Simulation summary

With rVV10, we obtain for half-Heusler titanium cobalt antimonide a cell parameter a of 5.928 Å. As measured, it has a = 5.882 Å (half-Heusler, MgAgAs type, ceramic, 300 K, X-ray powder diffraction with Ge standard).
Calculations on hexagonal ordered Mg₀.₇₅Cd₀.₂₅ [P6₃/mmc] with r2SCAN0 yield a cell parameter a of 6.311 Å and a c lattice constant of 4.966 Å. When Mg0.75Cd0.25 (P63/mmc) is measured, a = 6.306, c = 5.08 Å (DO19).
With rev-vdW-DF2, we obtain for Li2MoO4 [R-3] a cell parameter a of 14.380 Å and a c lattice constant of 9.599 Å. As measured, it has a = 14.318, c = 9.576 Å (150 K, diffraction).
Calculations on cubic caesium [Fm-3m] with r2SCAN yield a cell parameter a of 7.917 Å.